First-principles data

The (010) surface of Ba2V2O7 in P-1 was studied in the study of adsorption in HSE06 (starting from r2SCAN's structures), where its adsorption energy of H by HSE06 equals -0.17 eV.
YBiV2O8 in I-4m2 was studied in HSE06, where its calculated band gap equals 4.1 eV. Experimentally, Bi0.5Y0.5VO4 (alloy, I41/amd) has a band gap of 2.7 eV (diffuse reflectance onset).